Calculated properties

r2SCAN run on WPd4, (001) film, about 8 Å thick, with Pt for the outermost Pd finished: vacuum work function = 5.37 eV
r2SCAN run on MgZn5S2Se4 (space group Cm) finished: E_form = -0.99 eV atom⁻¹
r2SCAN run on FeVMg6O8 (space group P4/mmm), neutral antisite vanadium on the Mg sublattice (site 1 of 3), 32 atoms/cell finished: total magnetic moment per cell = 16.45 μ_B, largest on-site spin moment = 3.458 μ_B
PBEsol run on EuZnSbF, (100) film, about 8 Å thick, with P for the outermost Sb finished: net magnetic moment μ = 1.75 μ_B/atom
HSE06+D3 run on ordered Hf0.8Zr0.2Se2 (space group C2/m), 2D form, 2 layers thick finished: computed bandgap = 1.19 eV
r2SCAN run on Sn4Ru4Sr3 (space group I-43m), Pb substituting for Sn, doped with 12.5% lead finished: near-Fermi-level density of states (DOS, window half-width ≈ 0.4 eV) = 0.655 states/eV per atom
LDA run on Zr2Ti2C3N (space group R-3m), (11-20) surface, 6.3 Å film (remark: doubtful: it includes the strain energy of another functional's geometry) finished: surface energy γ = 3.34 J m-2
rVV10 run on MgSb2F8 (space group C2/m) finished: E_form = -2.77 eV atom⁻¹
r2SCAN run on HgAu4Hf (space group C2/m) (remark: doubtful: it relaxed to a cell whose proportions differ from the given one's by over 8%) finished: E_form = -0.29 eV atom⁻¹
r2SCAN+rVV10 run on Co2YGe2 (space group P4/nmm), (100) slab, 4.0 Å thick finished: surface energy γ = 1.76 J m-2
HSE06 run on ordered Mg0.125Zn0.875O (space group C2/m), neutral O vacancy (site 1 of 4), 48-atom cell, chemical potentials of the pure elements finished: ΔE_f = 4.99 eV
MACE-MPA-0 (machine-learned potential) run on inverse perovskite Sr3GeO (space group Pnma) finished: average volume per atom = 25.9 Å³/atom [expt.: volume = 25.73 Å³/atom (diffraction)]
PBEsol run on orthorhombic IrSi, (110) slab, 8.4 Å thick finished: surface energy γ = 2.34 J m-2
r2SCAN run on Pb2SnFeO6 (space group R3) (remark: doubtful: it includes the strain energy of another functional's geometry) finished: E_mix (ref. FePbO3 and SnPbO3, both R-3) = 31.06 meV/atom
r2SCAN run on Ti3SiGe2 (space group P6_3/mmc), neutral Si vacancy, 36-atom cell, chemical potentials of the pure elements finished: ΔE_f = 2.63 eV
PBEsol run on IrCrTi2 (space group P4/mmm) finished: average volume per atom = 13.9 Å³/atom
PBEsol+D3 run on Tl2O2ClBr (space group Pmm2), 2D form, 2 layers thick (remark: doubtful) finished: valence band maximum below the vacuum level = 7.22 eV
r2SCAN run on InZnSr3 (space group Cmcm), (001) slab, 8.5 Å thick finished: near-Fermi-level density of states (DOS, window half-width ≈ 0.2 eV) = 0.735 states/eV per atom
HSE06 run on V3HfC4 (space group R-3m), neutral antisite Hf on the vanadium sublattice (site 1 of 2), 32-atom cell, chemical potentials of the pure elements (remark: doubtful: it includes the strain energy of another functional's geometry) finished: ΔE_f = -0.54 eV
HSE06 run on Al2In3Ti3 (space group P-62m), (10-10) slab, 6.4 Å thick finished: vacuum work function = 3.76 eV
OFR2 run on Pd9ZrCa2 (space group P4/mmm), neutral Ca vacancy, 24-atom cell, chemical potentials of the pure elements (remark: doubtful: it includes the strain energy of another functional's geometry) finished: ΔE_f = 3.92 eV
r2SCAN run on AlCu2TeSe2 (space group Cm), N substituting for Te, 1 of 6 replaced finished: near-Fermi-level density of states (DOS, window half-width ≈ 0.4 eV) = 0.571 states/eV per atom
PBEsol run on Sn2TeSe6, 2D form finished: valence band maximum below the vacuum level = 5.60 eV
SG4 run on Ag2PbBr4 (space group C2/m), (110) surface, 12.7 Å film finished: electron affinity = 3.52 eV